Calculated properties

## Tl2YRbCl6 [R3, rhombohedral]
hybrid DFT (HSE06) results
computed widest band gap in the vicinity of the Fermi level: 5.316 eV
computed ε(lowest unoccupied) − ε(highest occupied): 5.316 eV

## 3C-AlN, Co dopant on an Al site (CoAl), 6.25% Co-doped
DD-RSH-CAM results
remark: doubtful
computed widest band gap in the vicinity of the Fermi level: 2.948 eV
experimental value: undoped AlN (zinc blende, F-43m): band gap 5.34 eV (indirect)

## beta-MoMgO4, Ag dopant on a Mo site (AgMo) (site 1 of 2), on 1 of 4 sublattice sites
hybrid DFT (HSE06) results
computed widest band gap in the vicinity of the Fermi level: 1.591 eV
computed ε(lowest unoccupied) − ε(highest occupied): 1.591 eV
net spin magnetization integrated over the cell: 3 μB
highest spin moment of any atom: 0.841 μB
experimental value: undoped MoMgO4 (C2/m): band gap 4.97 eV (single crystal, optical absorption edge)

## MoWSSe3 [P21/m, monoclinic], neutral W-on-Mo antisite defect (WMo), 24-atom host supercell
GFN1-xTB (tight binding) results
remark: doubtful: it relaxed to a cell whose proportions differ from the given one's by over 8%
computed widest band gap in the vicinity of the Fermi level: 1.267 eV
computed ε(lowest unoccupied) − ε(highest occupied): 1.267 eV

## SnCdNa2S4 [I-4, tetragonal]
DFT (r2SCAN) results
computed widest band gap in the vicinity of the Fermi level: 2.451 eV
computed ε(lowest unoccupied) − ε(highest occupied): 2.451 eV

## stannite Cu2CdSnS4 [I-42m], Ru substituting for Sn, 1 in 4
hybrid DFT (HSE06) results
computed widest band gap in the vicinity of the Fermi level: 1.281 eV
computed ε(lowest unoccupied) − ε(highest occupied): 1.281 eV
experimental value: undoped Cu2CdSnS4 (I-42m): band gap 1.38 eV

## MgCdZnO3 [C2/m]
vdW-DF-C09 results
computed widest band gap in the vicinity of the Fermi level: 0.708 eV
computed ε(lowest unoccupied) − ε(highest occupied): 0.708 eV

## LiRbTeCl6 [P312, trigonal]
r2SCAN+D4 results
computed widest band gap in the vicinity of the Fermi level: 3.347 eV
computed ε(lowest unoccupied) − ε(highest occupied): 3.347 eV